DFT results

YbRbSe₂ (space group R-3m, no. 166)
functional: PBEsol
remark: doubtful: two programs disagree under PBEsol
mean atomic volume: 29.6 Å3/atom

BiPd₂Te (space group P-6m2, no. 187)
functional: MACE-MPA-0 (machine-learned potential)
remark: without LO-TO splitting
top zone-centre optical mode: 143 1/cm

SrMg (space group Pm-3m, no. 221)
functional: HSE06
mean atomic volume: 37.5 Å3/atom

SiGe₄ (space group R-3m, no. 166), (11-20)-plane biaxial strain: -1%
functional: HSE06
calculated direct gap Eg,dir: 0.961 eV
observed: Si0.2Ge0.8 (hexagonal (lonsdaleite, 2H) random alloy, P63/mmc): band gap = 0.57 eV (nanostructure, 4 K, photoluminescence)

Zn₂OCl₂ (space group Fddd, no. 70), +1.5% axial strain along [001] at fixed cross-section
functional: r2SCAN
elastic strain energy: 1.666 meV per atom
applied uniaxial stress (σ > 0 for tension): 2.159 GPa

PtRhTa₂ (space group Cmmm, no. 65)
functional: MACE-MPA-0 (machine-learned potential)
bulk modulus: 253 GPa

Al₄CuCo₂Pt (space group R-3m, no. 166)
functional: EAM (force field)
elastic tensor component C11: 166.4 GPa
elastic tensor component C12: 97.84 GPa
elastic tensor component C13: 74.08 GPa
elastic tensor component C33: 198.8 GPa
elastic tensor component C44: 12.42 GPa

WZnPb₂O₆ (space group I4/m, no. 87), under an applied pressure of 12 GPa
functional: HSE06
calculated bandgap: 3.28 eV

CuRhTi₆ (space group I4/mmm, no. 139)
functional: PBEsol
near-Fermi-level density of states (DOS, window half-width ≈ 0.2 eV): 0.961 states/eV per atom

AgWSr₂O₆ (space group C2/m, no. 12), uniaxial [001] strain of +1.2%
functional: r2SCAN
near-Fermi-level density of states (DOS, window half-width ≈ 0.2 eV): 0.298 states/eV per atom
elastic strain energy: 0.728 meV per atom
applied uniaxial stress (σ > 0 for tension): 1.447 GPa

CoRb₃H₆ (space group Fm-3m, no. 225), (111)-plane biaxial strain: +1.2%
functional: HSE06
calculated direct gap Eg,dir: 4.430 eV
median of the optical transition energies: 8.230 eV
elastic strain energy: 0.559 meV per atom
mean biaxial stress (tension positive): 0.537 GPa

Cu₇Ti₂ (space group Fmmm, no. 69)
functional: PET-OMat-S (machine-learned potential)
lowest zone-center optical phonon frequency (negative if imaginary): 61.45 1/cm

Zn8SeTe7 (space group Pmm2)
functional: MACE-MPA-0 (machine-learned potential)
mean atomic volume: 29.1 Å3/atom

pyrochlore Ta₂Ca₂O₇
functional: AM05
calculated direct gap Eg,dir: 2.376 eV

Pd₂SrSi₂ (space group P4/nmm, no. 129)
functional: MACE-MPA-0 (machine-learned potential)
elastic tensor component C44: 45.65 GPa
Poisson's ratio (Voigt–Reuss–Hill average): 0.324
longitudinal wave velocity of the polycrystalline aggregate: 4.664 km/s
isotropic aggregate VS: 2.380 km/s
Debye temperature from elastic constants: 298.4 K

Ta₂PdO₆ (space group P4₂/mnm, no. 136)
functional: LDA
remark: doubtful: it includes the strain energy of another functional's geometry
formation energy: -2.59 eV per atom

MgCd₃S₂Se₂ (space group Cmmm, no. 65), uniaxial [010] strain of -0.5%
functional: r2SCAN
unit-cell parameter a: 7.861 Å
unit cell dimension b: 10.97 Å
cell parameter along the c axis: 3.916 Å
calculated density: 5.739 g/cm^3
mean distance to the closest neighbouring atom: 2.725 Å
minimum first-shell distance around Mg: 2.700 Å

In₄N₂AsSb (space group P-4m2, no. 115), +1.5% axial strain along [100] at fixed cross-section
functional: HSE06
near-Fermi-level density of states (DOS, window half-width ≈ 0.2 eV): 0.155 states/eV per atom

In6GaBi (space group P4/mmm), +3% biaxial strain in the (100) plane, other dimensions held
functional: r2SCAN
mean distance to the closest neighbouring atom: 3.300 Å
minimum first-shell distance around Ga: 3.244 Å
longest Ga–neighbour distance in the first coordination sphere: 3.483 Å

AlRu₄Nb₂Ti (space group R-3m, no. 166), (0001)-plane biaxial strain: -1%
functional: r2SCAN
near-Fermi-level density of states (DOS, window half-width ≈ 0.2 eV): 0.327 states/eV per atom
elastic strain energy: 3.770 meV per atom
mean biaxial stress (tension positive): -4.261 GPa

Cd₂Zn₂Y₂Mg (space group P-1, no. 2), ordering with P-1 symmetry, 43% of pairs unlike
functional: HSE06
remark: doubtful: it includes the strain energy of another functional's geometry
E − E(C2/m ordering): 17.08 meV per atom

TaBiCa₂O₆ (space group Amm2, no. 38)
functional: HSE06@PBE
calculated direct gap Eg,dir: 4.607 eV

In5GaAlP7 (space group R3m)
functional: PBEsol
formation energy: -0.26 eV per atom

PbPt₆Cr (space group P4/mmm, no. 123)
functional: optB88-vdW
near-Fermi-level density of states (DOS, window half-width ≈ 0.2 eV): 1.091 states/eV per atom
DOS spin polarization near EF: 53.95 %
highest spin magnetic moment among all atomic sites: 2.710 μB

InCo₂Ni₂Pd (space group P3m1, no. 156)
functional: WC
calculated bandgap: 0.00 eV

SnPo (space group F-43m, no. 216)
functional: PBEsol
mean atomic volume: 46.5 Å3/atom

VTl₂SCl₅ (space group I4mm, no. 107), (001)-plane biaxial strain: +3%
functional: PBEsol
elastic strain energy: 2.670 meV per atom
mean biaxial stress (tension positive): 0.578 GPa

ZrTaGeSn (space group P3m1)
functional: AM05
near-Fermi-level density of states (DOS, window half-width ≈ 0.4 eV): 0.533 states/eV per atom

C₁₀H₁₂As₂O₈S₂ (space group P-1, no. 2)
functional: HISS
remark: doubtful
directionally averaged hole effective mass (harmonic mean): 1.698 m₀

Hg₂Mn₂MgTe₅ (space group Cm, no. 8), AFM stacking of FM (010) layers
functional: HSE06
highest spin magnetic moment among all atomic sites: 4.476 μB

Sn6Se5Te (space group P-3m1)
functional: revTPSS
calculated bandgap: 0.00 eV

WLaSr₂O₆ (space group C2/m, no. 12), (001)-plane biaxial strain: +0.5%
functional: PBEsol
mean atomic volume: 14.8 Å3/atom